First-principles data

| Compound | Space group | System | measured | Theory | Result |
|---|---|---|---|---|---|
| rhombohedral Al₄C₃ | - | - | a = 3.33, c = 24.89 Å (X-ray diffraction), density = 2.99 g/cm³ (theoretical density) | DFT-PBEsol | lattice constant a 3.339 Å; lattice constant c 24.99 Å; density 2.973 g/cm³; mean distance to the nearest neighbour 1.966 Å; shortest distance from Al to its first shell of neighbours 1.920 Å; longest distance from Al to its first shell of neighbours 2.170 Å |
| breithauptite (NiSb) | P6₃/mmc, #194 | - | a = 3.942, c = 5.155 Å (breithauptite, niccolite type, 298 K, X-ray diffraction), density = 8.74 g/cm³ (hexagonal, 298 K) | DFT-PBEsol | lattice constant a 3.915 Å; lattice constant c 5.075 Å; density 8.895 g/cm³; mean distance to the nearest neighbour 2.565 Å |
| cubic BaCl₂ | Fm-3m, #225 | - | a = 7.34 Å (fluorite); BaCl2 (Pnma): density = 3.86 g/cm³ (anhydrous) | DFT-PBEsol | lattice constant a 7.245 Å; density 3.638 g/cm³; mean distance to the nearest neighbour 3.137 Å |
| RhRu₃ | P-6m2, #187 | - | - | DFT-PBEsol | lattice constant a 2.691 Å; lattice constant c 8.532 Å; density 12.61 g/cm³; mean distance to the nearest neighbour 2.622 Å |
| BrKO₃ | R3m, #160 | - | a = 6.02, c = 8.16 Å (G0_7 type), density = 3.25 g/cm³ | DFT (r2SCAN) | lattice constant a 5.954 Å; density 3.304 g/cm³; mean distance to the nearest neighbour 1.915 Å |
| Rb | Im-3m | at 6 GPa | Rb (bcc, Im-3m) at ambient pressure: a = 5.63 Å; Rb (cubic, Im-3m) at ambient pressure: density = 1.53 g/cm³ | DFT-PBEsol | lattice constant a 4.481 Å; density 3.156 g/cm³; mean distance to the nearest neighbour 3.880 Å; shortest distance from Rb to its first shell of neighbours 3.880 Å; longest distance from Rb to its first shell of neighbours 3.880 Å; change in volume -47.81 % |
| BGaP₂ | P-4m2, #115 | +2% biaxial strain in the (001) plane | - | DFT-PBEsol | lattice constant a 3.542 Å; lattice constant c 5.068 Å; density 3.721 g/cm³; mean distance to the nearest neighbour 2.125 Å; shortest distance from B to its first shell of neighbours 2.065 Å; longest distance from B to its first shell of neighbours 2.065 Å |
| Ruddlesden-Popper Ba₂O₄Sn | - | at 4.5 GPa | Ba2O4Sn (I4/mmm): density = 6.4 g/cm³ (nanostructure, experimental, nanocrystalline powder, hydrostatic in toluene); Ba2O4Sn (I4/mmm) at ambient pressure: a = 4.13, c = 13.27 Å | DFT-PBEsol | lattice constant a 4.098 Å; lattice constant c 13.03 Å; density 6.945 g/cm³; mean distance to the nearest neighbour 2.193 Å; shortest distance from Sn to its first shell of neighbours 2.049 Å; longest distance from Sn to its first shell of neighbours 2.064 Å |
| Ti2InN | P63/mmc | - | a = 3.07, c = 13.97 Å (hexagonal), density = 6.54 g/cm³ (theoretical density from lattice parameters) | DFT-PBEsol | lattice constant a 3.053 Å; lattice constant c 13.89 Å; density 6.652 g/cm³; mean distance to the nearest neighbour 2.297 Å |
| RuIrAgCu | P3m1 | - | - | DFT-PBEsol | lattice constant a 2.702 Å; lattice constant c 8.842 Å; density 13.81 g/cm³; mean distance to the nearest neighbour 2.628 Å |
| β-Li₃Sb | - | at 3 GPa | Li3Sb (Fm-3m) at ambient pressure: a = 6.572 Å (powder); Li3Sb (β, Fm-3m) at ambient pressure: density = 3.29 g/cm³ | DFT (r2SCAN) | lattice constant a 6.368 Å; density 3.667 g/cm³; mean distance to the nearest neighbour 2.758 Å; shortest distance from Li to its first shell of neighbours 2.758 Å; longest distance from Li to its first shell of neighbours 2.758 Å; change in volume -7.316 % |
| zinc-blende SeZn | F-43m, #216 | at 4 GPa | SeZn (F-43m) at ambient pressure: density = 5.27 g/cm³ (Irtran 4); SeZn (sphalerite, F-43m) at ambient pressure: a = 5.668 Å (298 K) | DFT-PBEsol | lattice constant a 5.530 Å; density 5.668 g/cm³; mean distance to the nearest neighbour 2.395 Å; shortest distance from Zn to its first shell of neighbours 2.395 Å; longest distance from Zn to its first shell of neighbours 2.395 Å; change in volume -5.199 % |
| LuIn3 | Pm-3m | - | a = 4.553 Å (diffraction) | DFT-PBEsol | lattice constant a 4.524 Å; density 9.314 g/cm³; mean distance to the nearest neighbour 3.199 Å |
| SiC | P3m1 | -1.5% biaxial strain in the (0001) plane | unstrained SiC (α, P63mc): density = 3.17 g/cm³ (ceramic, sintered with B and Al additions, about 99% dense) | DFT-PBEsol | lattice constant a 3.035 Å; lattice constant c 7.858 Å; density 3.187 g/cm³; mean distance to the nearest neighbour 1.781 Å; shortest distance from C to its first shell of neighbours 1.598 Å; longest distance from C to its first shell of neighbours 1.882 Å |
| calcite CaCO3 | R-3c | - | a = 4.99, c = 17.002 Å (trigonal), density = 2.712 g/cm³ (calcite, 298 K, X-ray density) | DFT (r2SCAN) | lattice constant a 5.021 Å; lattice constant c 16.96 Å; density 2.693 g/cm³; mean distance to the nearest neighbour 1.506 Å; shortest distance from Ca to its first shell of neighbours 2.363 Å; longest distance from Ca to its first shell of neighbours 2.363 Å |
| SeTeZn₂ | P-4m2, #115 | +1% uniaxial strain along [001] | - | DFT-PBEsol | lattice constant a 4.132 Å; lattice constant c 5.900 Å; density 5.562 g/cm³; mean distance to the nearest neighbour 2.509 Å; shortest distance from Se to its first shell of neighbours 2.478 Å; longest distance from Se to its first shell of neighbours 2.478 Å |
| B1 FLi | - | - | a = 4.025 Å (rock salt), density = 2.64 g/cm³ (cubic, 298 K) | DFT-PBEsol | lattice constant a 4.006 Å; density 2.679 g/cm³; mean distance to the nearest neighbour 2.003 Å |
| wurtzite SZn | - | at 4 GPa | SZn (wurtzite 2H, P63mc) at ambient pressure: density = 4.09 g/cm³ (X-ray density); SZn (wurtzite, P63mc) at ambient pressure: a = 3.81, c = 6.23 Å | DFT-PBEsol | lattice constant a 3.720 Å; lattice constant c 6.117 Å; density 4.415 g/cm³; mean distance to the nearest neighbour 2.283 Å; shortest distance from S to its first shell of neighbours 2.283 Å; longest distance from S to its first shell of neighbours 2.285 Å |
| AlInN₂ | P3m1, #156 | - | - | DFT-PBEsol | lattice constant a 3.315 Å; lattice constant c 10.85 Å; density 5.460 g/cm³; mean distance to the nearest neighbour 1.972 Å |
| CNNaO | R3m, #160 | +1% biaxial strain in the (0001) plane | unstrained CNNaO (F5_1 type, R3m): density = 1.937 g/cm³; unstrained CNNaO (R3m): a = 3.576, c = 15.1 Å | DFT (r2SCAN) | lattice constant a 3.597 Å; lattice constant c 15.00 Å; density 1.927 g/cm³; mean distance to the nearest neighbour 1.507 Å; shortest distance from N to its first shell of neighbours 1.186 Å; longest distance from N to its first shell of neighbours 1.186 Å |
| A15 AlMo₃ | - | at 12 GPa | AlMo3 (A15, Pm-3n) at ambient pressure: a = 4.95 Å; AlMo3 (Pm-3n) at ambient pressure: density = 8.2 g/cm³ | DFT-PBEsol | lattice constant a 4.846 Å; density 9.188 g/cm³; mean distance to the nearest neighbour 2.494 Å; shortest distance from Mo to its first shell of neighbours 2.423 Å; longest distance from Mo to its first shell of neighbours 2.968 Å; change in volume -4.469 % |
| AsTa | Fdd2, #43 | - | - | DFT-PBEsol | lattice constant a 4.856 Å; lattice constant b 4.857 Å; lattice constant c 11.58 Å; density 12.44 g/cm³; mean distance to the nearest neighbour 2.596 Å; mean distance from As to its 6 nearest neighbours 2.603 Å |
| zinc-blende AsGa | F-43m, #216 | - | a = 5.653 Å (zincblende, table headed low temperature), density = 5.3169 g/cm³ (single crystal, 298 K) | DFT-PBEsol | lattice constant a 5.664 Å; density 5.287 g/cm³; mean distance to the nearest neighbour 2.453 Å; shortest distance from As to its first shell of neighbours 2.453 Å; longest distance from As to its first shell of neighbours 2.453 Å |
| Mo₂Ta | I4/mmm, #139 | - | - | DFT-PBEsol | lattice constant a 3.169 Å; lattice constant c 9.565 Å; density 12.89 g/cm³; mean distance to the nearest neighbour 2.729 Å |